Calculated properties

PBEsol gives BeAu₄O₆ (space group R3̄m) a computed VBM–CBM gap of 0.36 eV.
PBEsol gives Ni₄SiPd₃ (space group Pm) (FM) a net spin moment of 0.10 μB per atom.
PBEsol gives Cd5S2SeTe2 (space group R3m) a mean atomic volume of 29.0 Å3/atom.
PBE gives alpha-Ti (space group P63/mmc) (+1.5% uniaxial strain along [1-100], other dimensions held) an electronic DOS in a window of about ±0.2 eV centered on the Fermi energy of 1.109 states/eV per atom, an energy relative to the unstrained structure of 2.077 meV/atom and a uniaxial stress σ (positive in tension) of 2.478 GPa.
PBE predicts that rhombohedral Ba₂BiTaO₆ (under biaxial strain of -1% in the (0001) plane) has a conduction-band effective mass of 0.49 m₀.
CHGNet 0.3.0+D3(BJ) (machine-learned potential) predicts that β-NaFeO2-type ZnGeN₂ (under biaxial strain of -2.4% in the (001) plane) has an energy relative to the unstrained structure of 11.16 meV/atom and an avg. in-plane stress (+ = tension) of -6.982 GPa.
PBE gives TlCl (space group Cmcm) (under biaxial strain of -0.5% in the (100) plane) a conduction-band effective mass of 0.29 m₀. As measured, unstrained TlCl (phase not stated) has an electron mass of 0.551 m_e (polaron mass, at 5 K or lower, cyclotron resonance).
r²SCAN+rVV10 predicts that ordered VS₁.₅Te₀.₅ (space group P3m1) (using the Mo₂S₃Te cell parameters) has a net spin moment of 0.31 μB per atom.
SCAN gives θ-TaN (space group P6̄m2) (under biaxial strain of -1.5% in the (0001) plane) a mean atomic volume of 10.4 Å3/atom. As measured, unstrained TaN (P-6m2) has a volume of 10.78 Å³/atom (diffraction).
AM05 gives stishovite (SiO₂) a mean atomic volume of 7.9 Å3/atom. In experiments on it, the volume is 7.75 Å³/atom (diffraction).
r2SCAN predicts that CsFeNiF₅ (space group Imma) has a computed band gap on the k-point mesh, which may exceed the true gap (0 if below 0.1 eV) of 0.98 eV.
r2SCAN gives ordered Sn₀.₅Si₀.₅O₂ (space group Cmmm) (using the SnGeO₄ cell parameters) an average nearest-neighbour interatomic distance of 1.890 Å and a mean bond length between the Si site and its 6 nearest neighbours of 1.880 Å.
HSEsol predicts that Ge₂Sc₂Te₅ (space group P3̄m1) (uniaxially strained by +3% along [11̄00], zero transverse strain) has a computed VBM–CBM gap of 1.05 eV.
HSEsol predicts that cubic perovskite LaAlO₃ has a computed minimum vertical band gap of 4.910 eV. In experiments on LaAlO3 (R-3c), the band gap is 5.6 eV (single crystal, optical measurement).
SevenNet-0 (machine-learned potential) predicts that GaI3O9 (space group P63) has a mean atomic volume of 15.4 Å3/atom. In experiments on it, the volume is 14.56 Å³/atom (290 K, diffraction).
AM05 gives ordered Sc₀.₅Ga₀.₅BN₂ (space group Amm2) (uniaxial strain ∥ [010]: +0.5%) an energy relative to the unstrained structure of 0.210 meV/atom and a uniaxial stress σ (positive in tension) of 1.736 GPa.
PBEsol gives rhombohedral Sb (under biaxial strain of +2.25% in the (0001) plane) (remark: without LO-TO splitting) an ω_max(Γ) of 129 cm⁻¹. Measurements on unstrained Sb (R-3m) find a highest zone-centre phonon of 150.8 cm⁻¹ (single crystal, 290 K, femtosecond pump-probe reflectivity).
PBEsol gives RhCo (space group Pm3̄m) a mean atomic volume of 12.5 Å3/atom.
PBEsol gives Fe₃Ni₂ (space group P4/mmm) (under biaxial strain of -1% in the (001) plane) (remark: doubtful) an energy relative to the unstrained structure of 2.092 meV/atom.
LDA gives ZnTiWO₆ (space group Cm) a mean atomic volume of 11.3 Å3/atom.
PBEsol+SOC gives HfZr3O8 (space group P-4m2) (-0.8% biaxial strain in the (001) plane) a conduction-band effective mass of 0.82 m₀.
PBEsol gives rocksalt TiN a crystal density of 5.529 g/cm³, an average nearest-neighbour interatomic distance of 2.102 Å, a cell length a of 4.205 Å and a mean bond length between the Ti site and its 6 nearest neighbours of 2.102 Å. As measured, TiN (Fm-3m) has a density of 5.4 g/cm³ (cubic, 293 K) and a = 4.241 Å (rock-salt (NaCl type), 298 K, X-ray diffraction).
PBEsol gives HfSiC2 (space group P3m1) a mean atomic volume of 13.0 Å3/atom.
PBEsol predicts that K₃BrI₂ (space group P4/mmm) has a lowest Γ-point phonon frequency excluding acoustic modes (imaginary reported as negative) of 26.16 cm⁻¹ and an orientationally averaged electronic relative permittivity εr,∞ of 3.274.